DFT results

LAK run on AlTi5 [P-6m2], at 10 GPa finished: atomic volume = 16.4 Å^3/atom
EAM (force field) run on Ni2CuMg3 [P-3m1, no. 164] (remark: without LO-TO splitting) finished: highest phonon wavenumber at q = 0 (without LO–TO splitting) = 301 cm-1
GGA-PBEsol run on Sc5Co4Fe [P4/mmm, no. 123] finished: lowest zone-center optical phonon frequency (negative if imaginary) = 61.63 cm-1
GGA-PBEsol run on AgIrCuAl3 [P2/m, no. 10] finished: lowest zone-center optical phonon frequency (negative if imaginary) = 59.67 cm-1, λep = 0.561, 300 K electron mean free path = 9.021 nm
r²SCAN run on NiO [R-3m, no. 166], -3% uniaxial strain along [1-100], other dimensions held finished: net magnetization = 0.00 μB/atom
MS2 run on TaPdGe [P63mc, no. 186] finished: ΔEf = -0.33 eV per atom
RS-DDH run on Sr2CdI6 [P-31m, no. 162], at 1.5 GPa finished: calculated electronic band gap = 3.92 eV
GGA-PBEsol run on InAl2BN4 [P-42m, no. 111], at 2.5 GPa finished: lowest zone-center optical phonon frequency (negative if imaginary) = 206.6 cm-1, Tr(κL)/3 at 300 K = 53.68 W/mK, in-plane (⊥ c) lattice thermal conductivity at 300 K = 56.53 W/mK, c-axis κ_lat at 300 K = 47.98 W/mK, directionally averaged lattice thermal conductivity at 300 K without isotope scattering = 54.20 W/mK
GGA-PBEsol run on GaAl2As2Sb [P3m1, no. 156] (remark: without LO-TO splitting) finished: highest phonon wavenumber at q = 0 (without LO–TO splitting) = 363 cm-1
GGA-PBEsol run on ordered AgIn0.5Ga0.5Se2 [I-42m, no. 121] finished: second-order elastic constant C44 = 22.04 GPa, ν (Hill average) = 0.371, polycrystalline longitudinal elastic wave velocity vl = 3.693 km/s, shear sound speed (polycrystalline) = 1.671 km/s, Debye temperature from elastic wave velocities = 189.9 K
PET-OMAD-S (machine-learned potential) run on Ba2AuP [R-3m, no. 166] finished: incompressibility = 28 GPa
PET-OMat-S (machine-learned potential) run on ordered Mg0.5Zn0.5Se [P-4m2, no. 115], at 4 GPa finished: Tr(κL)/3 at 300 K = 11.70 W/mK, in-plane (⊥ c) lattice thermal conductivity at 300 K = 12.27 W/mK, c-axis κ_lat at 300 K = 10.55 W/mK, directionally averaged lattice thermal conductivity at 300 K without isotope scattering = 12.22 W/mK
GGA-PBEsol run on Li3SbS4 [P-43m, no. 215] (remark: doubtful) finished: relative permittivity εr (electronic contribution, averaged over directions) = 4.724, isotropically averaged refractive index n(λ → ∞) = 2.173
HSE run on NbVC [P21/m, no. 11] finished: electronic DOS in a window of about ±0.2 eV centered on the Fermi energy = 0.243 states/eV per atom
GGA-PBEsol run on ordered In0.5Al0.5P [P-4m2, no. 115], +1% biaxial strain in the (001) plane (remark: without LO-TO splitting) finished: highest phonon wavenumber at q = 0 (without LO–TO splitting) = 407 cm-1
r²SCAN run on Ta2AsP [R3m] finished: electronic DOS in a window of about ±0.2 eV centered on the Fermi energy = 0.627 states/eV per atom, average Fermi velocity = 4.577 10⁵ m/s, Drude plasma energy ħω_p averaged over directions = 4.993 eV, ωp (basal plane) = 4.958 eV, orientation-averaged ρλ product = 10.47 10⁻¹⁶ Ω m², ρ0λ within the basal plane = 10.88 10⁻¹⁶ Ω m²
sX-LDA run on BaSe3 [P-421m, no. 113], +3.6% uniaxial strain along [100], other dimensions held finished: calculated minimum vertical band gap = 1.484 eV; vs lab value: unstrained BaSe3 (P-421m): smallest direct gap = 1.7 eV (powder, optical absorption edge)
HSE run on TiRhP [P-62m] finished: calculated electronic band gap = 0.00 eV
GGA-PBEsol run on TaMoRu3Co3 [P4mm, no. 99] finished: intrinsic resistivity at 300 K = 16.2 μΩ·cm
vdW-DF-cx run on TaMo2CrO6 [R3] (remark: doubtful: it includes the strain energy of another functional's geometry) finished: ΔEf = -1.96 eV per atom
r²SCAN run on Ba2CdO3 [Immm] finished: volumetric mass density = 6.599 g/cc, average nearest-neighbour interatomic distance = 2.501 Å, unit-cell parameter a = 3.655 Å, unit-cell parameter b = 5.372 Å, cell parameter along the c axis = 11.15 Å, mean bond length between the Ba site and its 6 nearest neighbours = 2.705 Å
CHGNet 0.3.0 (machine-learned potential) run on AlB2-type TiB2 [P6/mmm] (remark: without LO-TO splitting) finished: highest phonon wavenumber at q = 0 (without LO–TO splitting) = 636 cm-1
r2SCAN+rVV10+SOC run on Zr2Ir3In2 [R-3m, no. 166] finished: electronic DOS in a window of about ±0.2 eV centered on the Fermi energy = 0.284 states/eV per atom
optB88-vdW run on ordered Na0.75Li0.25HSe [P1, no. 1] finished: electron band mass = 0.37 m₀
r²SCAN run on ordered Ta2W0.5Mo0.5Ag [Amm2, no. 38], on the lattice of Ta4WMoRu2 finished: λep = 0.596, 300 K electron mean free path = 3.516 nm
r²SCAN run on RhAs [P63/mmc] finished: volumetric mass density = 9.152 g/cc, average nearest-neighbour interatomic distance = 2.532 Å, unit-cell parameter a = 3.691 Å, cell parameter along the c axis = 5.469 Å, mean bond length between the As site and its 6 nearest neighbours = 2.532 Å; vs lab value: RhAs (cherepanovite, Pnma): density = 9.72 g/cm³
optPBE-vdW run on Cu8Al [I4/mmm, no. 139] finished: electronic DOS in a window of about ±0.2 eV centered on the Fermi energy = 0.309 states/eV per atom
SG4 run on rock-salt ZrC, +2% uniaxial strain along [111], other dimensions held finished: lowest zone-center optical phonon frequency (negative if imaginary) = 424.4 cm-1
r²SCAN run on AgO2 [Immm, no. 71] finished: atomic volume = 12.9 Å^3/atom
GGA-PBEsol run on ScPbIO6 [P312, no. 149] finished: second-order elastic constant C13 = 55.06 GPa, second-order elastic constant C33 = 96.85 GPa, second-order elastic constant C44 = 37.30 GPa, ν (Hill average) = 0.322, polycrystalline longitudinal elastic wave velocity vl = 4.854 km/s, shear sound speed (polycrystalline) = 2.489 km/s
r²SCAN run on Hf3Co3Ni3In2Ga [Imm2, no. 44] finished: atomic volume = 14.8 Å^3/atom
r²SCAN run on Li2SrBr4 [C2/m] finished: mean interatomic distance between lithium and its 4 nearest neighbouring atoms = 2.559 Å